When Mo2VO5 [P-1] is calculated with r²SCAN+U, the largest atom-resolved magnetic moment is 1.63 μB, the magnetisation μ_0M is 0.00 T and the energy by which FM order is favored over the best competing order is -33 meV per magnetic atom.
We ran DFT (r2SCAN) on Hf2VAu [P4/nmm] and found that its largest atom-resolved magnetic moment is 1.24 μB, its magnetisation μ_0M is 0.00 T, its magnitude of the spin polarization at the Fermi level is 0.00 % and its energy by which FM order is favored over the best competing order is -29 meV per magnetic atom.
We ran DFT (r2SCAN) on IrCa3O5 [C2/m] and found that its largest atom-resolved magnetic moment is 0.52 μB, its magnetisation μ_0M is 0.00 T and its energy by which FM order is favored over the best competing order is -6 meV per magnetic atom.
We ran r²SCAN+rVV10 on Bi4Zn3NiSc [P3] (remark: the magnetic order is undecided) and found that its largest atom-resolved magnetic moment is 0.17 μB, its magnetisation μ_0M is 0.00 T, its magnitude of the spin polarization at the Fermi level is 3 % and its energy by which FM order is favored over the best competing order is 2 meV per magnetic atom.
When MnNiTe3 [R-3m] is calculated with r²SCAN+rVV10 (remark: the magnetic order is undecided), the largest atom-resolved magnetic moment is 3.79 μB, the magnetisation μ_0M is 0.34 T, the magnitude of the spin polarization at the Fermi level is 48 % and the energy by which FM order is favored over the best competing order is 2 meV per magnetic atom.
When Mo5Cr2YO12 [R3] is calculated with r²SCAN+U, the largest atom-resolved magnetic moment is 2.49 μB, the magnetisation μ_0M is 0.15 T and the energy by which FM order is favored over the best competing order is -130.1 meV per magnetic atom.
We ran r²SCAN+U on ThMn2O6 [P-31m] and found that its largest atom-resolved magnetic moment is 2.58 μB, its magnetisation μ_0M is 0.00 T and its energy by which FM order is favored over the best competing order is -7 meV per magnetic atom.
When Zn2MnSnO6 [C2] is calculated with r²SCAN+U+rVV10 (remark: the magnetic order is undecided), the largest atom-resolved magnetic moment is 2.59 μB, the magnetisation μ_0M is 0.31 T and the energy by which FM order is favored over the best competing order is 0.0 meV per magnetic atom.
When ZrCr2MgTe5 [C2/m] is calculated with r²SCAN+rVV10 (remark: the magnetic order is undecided), the largest atom-resolved magnetic moment is 3.73 μB, the magnetisation μ_0M is 0.39 T, the magnitude of the spin polarization at the Fermi level is 79 % and the energy by which FM order is favored over the best competing order is 1 meV per magnetic atom.
When Ga3Ni2Mn [P-3m1] is calculated with DFT (r2SCAN), the largest atom-resolved magnetic moment is 3.48 μB, the magnetisation μ_0M is 0.00 T, the magnitude of the spin polarization at the Fermi level is 0.00 % and the energy by which FM order is favored over the best competing order is -16 meV per magnetic atom.
We ran DFT (r2SCAN) on VAlIn2O6 [P-6m2] (remark: the magnetic order is undecided) and found that its largest atom-resolved magnetic moment is 1.46 μB, its magnetisation μ_0M is 0.21 T, its magnitude of the spin polarization at the Fermi level is 95 % and its energy by which FM order is favored over the best competing order is 0.0 meV per magnetic atom.
We ran DFT (r2SCAN) on IrNi6 [I4/mmm] and found that its largest atom-resolved magnetic moment is 0.83 μB, its magnetisation μ_0M is 0.75 T, its magnitude of the spin polarization at the Fermi level is 62 % and its energy by which FM order is favored over the best competing order is 24 meV per magnetic atom.
We ran r²SCAN+rVV10 on BiAlMnSc2 [P6_3/mmc] and found that its largest atom-resolved magnetic moment is 3.62 μB, its magnetisation μ_0M is 0.00 T, its magnitude of the spin polarization at the Fermi level is 0.00 % and its energy by which FM order is favored over the best competing order is -90 meV per magnetic atom.
We ran r²SCAN+rVV10 on WTaCuO7 [Cc] and found that its largest atom-resolved magnetic moment is 0.95 μB, its magnetisation μ_0M is 0.00 T and its energy by which FM order is favored over the best competing order is -80 meV per magnetic atom.
In the lab, MnO2 (P42/mnm) shows an ordered moment of 2.34 μB (for Mn). We ran r²SCAN+U on 1T-manganese dioxide [P-3m1] and found that its largest atom-resolved magnetic moment is 2.71 μB, its magnetisation μ_0M is 1.05 T and its energy by which FM order is favored over the best competing order is 0.6 meV per magnetic atom.
When Ga7CuRu2Fe2 [C2] is calculated with DFT (r2SCAN), the largest atom-resolved magnetic moment is 2.22 μB, the magnetisation μ_0M is 0.00 T, the magnitude of the spin polarization at the Fermi level is 0.00 % and the energy by which FM order is favored over the best competing order is -62 meV per magnetic atom.
We ran DFT (r2SCAN) on Al6FeCrZrHf3 [Pm] and found that its largest atom-resolved magnetic moment is 2.99 μB, its magnetisation μ_0M is 0.00 T, its magnitude of the spin polarization at the Fermi level is 0.00 % and its energy by which FM order is favored over the best competing order is -85 meV per magnetic atom.
When MnLaCaC2 [Pnma] is calculated with DFT (r2SCAN) (remark: the magnetic order is undecided), the largest atom-resolved magnetic moment is 0.88 μB, the magnetisation μ_0M is 0.00 T, the magnitude of the spin polarization at the Fermi level is 0.00 % and the energy by which FM order is favored over the best competing order is -2 meV per magnetic atom.
When NiBi2O5 [Pbam] is calculated with r²SCAN+U+rVV10, the largest atom-resolved magnetic moment is 1.66 μB, the magnetisation μ_0M is 0.00 T and the energy by which FM order is favored over the best competing order is -6 meV per magnetic atom.
We ran DFT (r2SCAN) on PdCo3 [P6_3/mmc] and found that its largest atom-resolved magnetic moment is 2.05 μB, its magnetisation μ_0M is 1.46 T, its magnitude of the spin polarization at the Fermi level is 38 % and its energy by which FM order is favored over the best competing order is 95 meV per magnetic atom.
We ran r²SCAN+U+rVV10 on CrCuF8 [P-1] and found that its largest atom-resolved magnetic moment is 1.16 μB, its magnetisation μ_0M is 0.09 T and its energy by which FM order is favored over the best competing order is -61 meV per magnetic atom.
We ran DFT (r2SCAN) on AlMn3LaN4 [P2_1/c] and found that its largest atom-resolved magnetic moment is 3.73 μB, its magnetisation μ_0M is 0.00 T and its energy by which FM order is favored over the best competing order is -324 meV per magnetic atom.
When Al4Cr4V3Nb [P-3m1] is calculated with DFT (r2SCAN) (remark: the magnetic order is undecided), the largest atom-resolved magnetic moment is 2.96 μB, the magnetisation μ_0M is 0.03 T and the magnitude of the spin polarization at the Fermi level is 49 %.
We ran r²SCAN+rVV10 on FeBSe3 [C2/m] and found that its largest atom-resolved magnetic moment is 3.17 μB, its magnetisation μ_0M is 0.00 T, its magnitude of the spin polarization at the Fermi level is 0.00 % and its energy by which FM order is favored over the best competing order is -269 meV per magnetic atom.